crystal & space group & system & method & remark & result & measured \\
\hline
orthorhombic HfRb2O3 & Cmcm & - & r2SCAN & - & net spin moment 0.0 μ_B/atom & - \\
tetragonal MnZr2B2 & P4/mbm & - & r2SCAN & - & density ρ 6.41 g/cm³; energy above the lowest-energy combination of other phases 134 meV/atom; E_coh per atom 5.95 eV/atom; DOS at the Fermi level 0.70 per eV per atom & - \\
Ca2Fe2N3 & C2/m & - & r2SCAN & - & E_f -0.7 eV/atom & - \\
orthorhombic Rh8Sr3B6(010) & Fmmm & - & r2SCAN & - & surface energy 1.5 J/m^2 & - \\
trigonal barium manganese niobate & P-3m1 & - & HSE06 & - & κ-weighted median phonon MFP (HSE06, BTE, 300 K) 7.4 nm; 4-phonon scattering normalised by total scattering for heat-transporting modes at room temperature (phonon Boltzmann equation, HSE06 hybrid DFT) 11.0 %; κ_L/κ_L,bulk for a grain size of 50 nm (HSE06, 300 K) 75.4 % & - \\
calcium ferrite-type MgAl2O4 & Pnma & - & HSE06 & - & calculated direct gap E_g^dir 7.18 eV & - \\
trigonal Pt2Rh7 & P-31m & - & r2SCAN, from the optical spectrum & - & free-carrier plasma energy 8.20 eV & - \\
tetragonal Zn2Ni5Ta & I4/mmm & - & r2SCAN & - & E_f -0.3 eV/atom & - \\
tetragonal ZnTc2Zr3 & P4/mmm & - & r2SCAN & - & plasma energy ħω_p (r2SCAN) 5.00 eV; 300 K resistivity of 8-nm-wide square nanowires calculated with the r²SCAN functional 31.7 micro-ohm cm; phonon-limited resistivity at 77 K from the Ziman formula (r2SCAN) 3.31 micro-ohm cm; r2SCAN Drude scattering time τ at room temperature 9.1 fs; temperature coefficient of resistivity (TCR) due to electron-phonon scattering at room temperature, calculated with r2SCAN 0.361 % per K; resistivity anisotropy ρ_max/ρ_min (r2SCAN) 1.51 & - \\
stannite-type CdCu2SiTe4 & - & - & AMSET without the carriers' screening of phonons (r2SCAN's bands fitted to HSE06's, with spin-orbit coupling) & - & μ_h (AMSET, 600 K) 79 cm2/V·s; AMSET-calculated p-type power factor maximized over carrier concentration at 600 K 25.6 μW/(cm K²); Seebeck coefficient calculated with AMSET at 600 K and a hole concentration of 10¹⁹ cm⁻³ 360 μV/K; p-type zT_max at 600 K for an assumed κ_lat 0.88; hole mobility μ_h at 600 K along the second-highest-mobility axis (AMSET) 73 cm2/V·s; polar optical phonon scattering rate of holes in the pure crystal at 600 K 41.4 per ps & - \\
rhombohedral CoMn3Si4 & R3 & - & r2SCAN, with independent particles & - & imaginary refractive index k of the film at 365 nm 1.86; film RI at 365 nm 2.96 & - \\
orthorhombic SnZnF4 & Cmc21 & - & r2SCAN+rVV10 & - & modulus of rigidity 24 GPa; E-modulus 61 GPa & - \\
orthorhombic CrNdB4(041) & Pbam & - & r2SCAN & - & workfunction 3.7 eV & - \\
rhombohedral NaAsTe2 & R-3m & - & r2SCAN+rVV10 & - & density ρ 5.21 g/cm³; energy above the lowest-energy combination of other phases 40 meV/atom; E_coh per atom 2.71 eV/atom & - \\
C14 Laves phase Re2Sc & - & - & r2SCAN & - & V/N 17 Å³ per atom & volume = 17.23 Å³/atom (diffraction) \\
modified pyrochlore CrNiRbF6 & Imma & - & r2SCAN+U & - & density ρ 3.87 g/cm³; energy above the lowest-energy combination of other phases -8 meV/atom & - \\
HfRhSi & Pnma & - & r2SCAN & - & incompressibility 203 GPa & - \\
Ac3AlS6 & Cmc21 & (131) surface & r2SCAN+rVV10 & - & surface energy 0.8 J/m^2 & - \\
tetragonal CoCu2Sr2O2Se2 & I4/mmm & - & r2SCAN+rVV10 & - & largest local moment 2.37 μ_B; saturation magnetic polarisation J_s 0.00 T; ferromagnetic stabilization energy relative to the lowest competing magnetic order -104 meV per magnetic atom & - \\
cubic ordered Hg0.75Zn0.25Te & P-43m & - & HSEsol & - & V/N 32 Å³ per atom & - \\
tetragonal ordered Mg0.25Zn0.75S & I-42m & - & r2SCAN+rVV10 & - & net spin moment 0.0 μ_B/atom & - \\
orthorhombic TaCu2RbTe4 & Ama2 & - & r2SCAN+rVV10 with the gap of HSE06, with independent particles & - & imaginary refractive index k of the film at 193 nm 1.30; film RI at 193 nm 2.05 & - \\
trigonal barium metatantalate & P-31m & - & HSE06 & - & static k value 15 & BaTa2O6 (phase not stated): static permittivity = 22 (film, sputtered) \\
Nb5Al2C3 & R-3m & - & r2SCAN & - & incompressibility 201 GPa & - \\
Zn4B6O13 & I-43m & - & r2SCAN & - & density ρ 4.26 g/cm³; energy above the lowest-energy combination of other phases -32 meV/atom; E_coh per atom 5.74 eV/atom & - \\
monoclinic manganese(II) iodate & P21 & temperature: 300, mass of: Mn, mass: 13.9 & Boltzmann equation in r2SCAN+U, with Mn's mass set to 13.9 & without scattering by spins & r2SCAN+U Boltzmann-transport lattice thermal conductivity κ_lat at room temperature, averaged over x, y and z, with the mass of one element artificially changed 2.07 W/m-K; lattice thermal conductivity along the most conductive direction at room temperature from the Boltzmann transport equation (r2SCAN+U, atomic mass of one element changed) 2.54 W/m-K; κ_lat along the lowest-conductivity axis (T = 300 K, BTE, r²SCAN+U, mass of one atomic species changed) 1.31 W/m-K; κ_L,max/κ_L,min at room temperature with the mass of one element modified (r²SCAN+U, BTE) 1.94; mean lattice thermal conductivity κ_l at room temperature with all elements monoisotopic and one assigned a different mass (Boltzmann transport, r2SCAN with a Hubbard U) 2.07 W/m-K; κ_lat(300 K) along the a axis from the BTE with r2SCAN+U force constants and mass substitution on one element 2.53 W/m-K & - \\
Zn2SiO4-III & Pnma & (210) surface & r2SCAN & - & IP 7.3 eV & - \\
α-zinc orthovanadate & - & - & r2SCAN0 & - & net spin moment 0.0 μ_B/atom & - \\
CsCl-type ZnTi & - & - & r2SCAN & - & incompressibility 126 GPa & - \\
cubic IrSi2 & Fm-3m & - & r2SCAN & - & incompressibility 199 GPa & - \\
Zr8C3N4 & C2/m & - & linear response in r2SCAN & - & electron-phonon coupling constant λ 0.287 & - \\
Zn2TiON2 & P21 & carriers: holes & HSE06 & - & smallest principal hole effective mass (HSE06) 0.89 m_e; HSE06-calculated hole mass m_h along the highest-mass direction 10.43 m_e; assured valence-band density of states effective mass at the HSE06 level 3.54 m_e; valence band complexity factor N_v*K* from HSE06 3.2; assured N_v*K* for holes (HSE06) 3.0; HSE06 minimum direct VB1–VB2 splitting near the VBM 0.00 eV & - \\